DFT (PBEsol) predicts that MoSnS4 (I-4) has a lowest optical phonon at the zone centre (negative if imaginary) of 18.17 cm⁻¹.
DFT (PBEsol) gives Cu$_{5}$As (#65) a density of states within about 0.2 eV of the Fermi level of 0.316 states/eV per atom, a shear modulus (Hill average) of 46.13 GPa, a Young's modulus (Hill average) of 125.6 GPa, a Poisson's ratio (Hill average) of 0.361, a longitudinal speed of sound in a polycrystal of 4.860 km/s and a transverse speed of sound in a polycrystal of 2.266 km/s.
PET-OMat-S (machine-learned potential) gives InGaAsP (#115) a volume of 25.1 Å³ per atom.
PET-OMat-S (machine-learned potential) predicts that HgGa2S2Se2 (C2) has a shear modulus (Hill average) of 19.99 GPa, a Young's modulus (Hill average) of 50.11 GPa, a Poisson's ratio (Hill average) of 0.253, a longitudinal speed of sound in a polycrystal of 3.398 km/s, a transverse speed of sound in a polycrystal of 1.953 km/s and an elastic Debye temperature of 219.6 K.
DFT (PBEsol) gives ScMnGe (#189) a formation energy of -0.60 eV per atom.
DFT (PBEsol) predicts that Li$_{3}$PO$_{4}$ (#121) (remark: without LO-TO splitting) has a highest zone-center phonon frequency of 988 cm⁻¹. In experiments on Li3PO4 (Pnma), the highest zone-centre phonon is 1153 cm⁻¹ (powder, infrared absorption).
r2SCAN meta-GGA gives GdSeF (#129) a formation energy of -3.16 eV per atom.
DFT-LDA gives Cu$_{2}$CaGeTe$_{4}$ (#121) a mean electron effective mass of 0.46 electron masses.
PBE0 gives FeO$_{2}$ (#102) (-0.8% uniaxial strain along [100]) a largest spin moment on one atom of 1.871 μB.
PBEsol+SOC gives CoSr2I6 (C2/m) a largest spin moment on one atom of 2.312 μB and a largest orbital moment on one atom, in size of 0.241 μB.
r2SCAN meta-GGA predicts that KMgBi (#129) (at 2 GPa) has a volume of 31.2 Å³ per atom.
HSE06 hybrid DFT gives HfSi$_{2}$ (#180) (on the lattice of VSi2) (remark: without LO-TO splitting) a highest zone-center phonon frequency of 502 cm⁻¹.
DFT (PBEsol) gives LiInO$_{2}$ (#122) an elastic constant C33 of 116.3 GPa, an elastic constant C44 of 44.71 GPa, a highest zone-centre vibration of the computed cell of 592.7 cm⁻¹ and a Poisson's ratio (Hill average) of 0.361.
DFT (PBEsol) predicts that Ba$_{2}$GaVO$_{6}$ (#225) (remark: doubtful) has a hole mass (harmonic mean over directions) of 1.330 m_e.
BLYP predicts that RbLiSnCl$_{6}$ (#149) has a calculated smallest direct gap of 3.041 eV.
r2SCAN meta-GGA gives Ga$_{2}$NP (#160) a volume of 15.6 Å³ per atom.